Crystal & Space group & System & Method & Remark & Result & measured \\
\hline
BaSrPd2P2 & P-3m1, no. 164 & Se substituting for P (Se_P), on 1 of 8 sublattice sites & MS2 & doubtful: it includes the strain energy of another functional's geometry & substitution energy -0.95 eV & - \\
BaPt$_2$GeBi & P2$_1$/m & (100) surface, 4.8 Å thick film & DFT-HSE06 & doubtful & density of states within about 0.2 eV of the Fermi level 0.691 states/eV per atom & - \\
Pb6TeSe3Br4 & P1 & - & DFT (LDA) & - & hole mass (harmonic mean over directions) 0.439 m_e & - \\
MnBi$_2$ZnO$_6$ & R3 & point defect O$_{\mathrm{i}}$[0], 30-atom host supercell & PBEsol+DMFT & - & largest lasting moment of a d shell in the paramagnet 2.923 μB; largest instantaneous moment of a d shell 3.120 μB & - \\
Al$_5$Ta$_4$ & I4/mmm & (100) surface, 8.8 Å thick film & SevenNet-l3i5 (machine-learned potential) & - & surface energy 1.95 J/m² & - \\
LiNbWO6 & P-421m & - & DFT-HSE06 & - & theoretical band gap 3.90 eV & - \\
Ag$_3$Te & P6$_3$/mmc & (0001) surface, 4.7 Å thick film & mBEEF & doubtful: it includes the strain energy of another functional's geometry & surface energy 0.51 J/m² & - \\
Zr$_3$O & P-31c & - & DFT-PBEsol & - & energy of formation -1.46 eV per atom & - \\
V4InC2As & P-6m2 & (11-20) surface, 7.6 Å film & DFT-PBEsol & - & density of states within about 0.2 eV of the Fermi level 0.893 states/eV per atom & - \\
Sc2Ru3In & Cmmm & (100) surface, 8.8 Å film & DFT-PBEsol & - & work function 4.35 eV & - \\
SnIrBaGe & P4/nmm & point defect Pd$_{\mathrm{Ir}}$, substituted fraction x = 1/8 & r2SCAN+D3(BJ) & - & density of states within about 0.4 eV of the Fermi level 0.446 states/eV per atom & - \\
ZnCd$_3$S$_4$ & P3m1 & point defect As$_{\mathrm{S}}$ (site 5 of 8), substituted fraction x = 1/24 & DFT-PBEsol & doubtful: the moment doesn't fit the electron count, so bands are partly filled on this k-mesh & net spin moment of the cell 0.750 μB; largest spin moment on one atom 0.189 μB & - \\
Hf$_3$Sc$_2$YN$_6$ & C2/m & point defect V$_{\mathrm{Hf}}$[0] (site 2 of 2), 36-atom host supercell & DFT-r2SCAN & - & density of states within about 0.4 eV of the Fermi level 0.188 states/eV per atom & - \\
CdLiRbS$_2$ & F222 & - & DFT-HSE06 & - & lattice constant a 4.207 Å; lattice constant c 13.96 Å; density 3.615 g/cm³; mean distance to the nearest neighbour 2.759 Å; mean distance from Cd to its 4 nearest neighbours 2.545 Å & - \\
Zn$_2$CdMg$_3$Se$_6$ & Cm & point defect V$_{\mathrm{Se}}$[0] (site 6 of 6), vs. pure elements, 36 atoms/cell & r2SCAN+D3(BJ)-ATM & - & defect formation energy 4.27 eV & - \\
In$_2$SbBi & I-42d & point defect V$_{\mathrm{In}}$[0], vs. pure elements, 32 atoms/cell & PET-OMat-S (machine-learned potential) & - & defect formation energy 1.67 eV & - \\
ZnSc$_4$N$_3$ & P6$_3$/mmc & - & DFT-PBEsol & - & density of states within about 0.4 eV of the Fermi level 0.406 states/eV per atom & - \\
Al$_3$Ga$_4$Ag & P-1 & point defect V$_{\mathrm{Ga}}$[0] (12-fold site), 32-atom host supercell & DFT-r2SCAN & - & density of states within about 0.4 eV of the Fermi level 0.379 states/eV per atom & - \\
LaTa4O12 & Im-3m & neutral O vacancy, 34-atom cell & DFT-r2SCAN & - & mean outward shift of the defect site's first shell of neighbours 0.174 Å; largest shift of a host atom 0.669 Å & - \\
MgGeN2 & I-42d & - & DFT-HSE06 & - & theoretical smallest direct gap 3.996 eV; hole mass (harmonic mean over directions) 0.580 m_e & MgGeN2 (Pna21): band gap 4.28 eV (film, optical transmittance) \\
Ga$_4$InP$_4$As & Cm & - & DFT-PBEsol & - & bulk modulus 77 GPa & - \\
TlBa$_2$KI$_6$ & R3 & point defect Na$_{\mathrm{Ba}}$ (site 1 of 2), substituted fraction x = 1/8 & DFT-PBEsol & - & substitution energy 3.51 eV & - \\
Sn$_8$In$_4$Cu$_2$AuPd & C2/m & - & DFT-PBEsol & - & volume 23.8 Å³ per atom & - \\
Mg3Gd & Fm-3m & (110) surface, 7.7 Å film & TASK & not the ground state & net moment 2.12 μB per atom & - \\
Cs2BaCd2Se4 & C2/m & Sb substituting for Se (3-fold site), 1 in 12 & DFT-PBEsol & - & net spin moment of the cell 1 μB; largest spin moment on one atom 0.312 μB & - \\
SnGa$_3$Pd$_2$Sc$_6$ & I4mm & - & DFT-HSE06 & - & volume 19.3 Å³ per atom & - \\
MoSr$_3$O$_6$ & R-3 & point defect La$_{\mathrm{Sr}}$, substituted fraction x = 1/12 & DFT-PBEsol & - & substitution energy -0.88 eV & - \\
Na$_3$SeH & Pm-3m & - & rVV10 & - & longitudinal speed of sound in a polycrystal 4.630 km/s; transverse speed of sound in a polycrystal 2.834 km/s; elastic Debye temperature 352.0 K & - \\
SnCdKCs & Amm2 & - & PBE0 & - & theoretical widest gap near the Fermi level 1.188 eV; theoretical gap between filled and empty levels 1.188 eV & - \\
ZnCo$_3$ & P4/mmm & - & DFT-HSE06 & doubtful: the cells may be in different spin or electronic states, so their differences needn't come from the stated change & net moment 1.34 μB per atom & - \\
Zn$_5$SeTe$_4$ & Cm & - & DFT-PBEsol & - & energy of formation -0.45 eV per atom & - \\
Sc2FeAl4Ge2 & I4/mmm & (100) surface, 8.0 Å film & EV93 & doubtful & density of states within about 0.2 eV of the Fermi level 0.525 states/eV per atom; spin polarisation near the Fermi level -7.40 %; largest spin moment on one atom 2.084 μB & - \\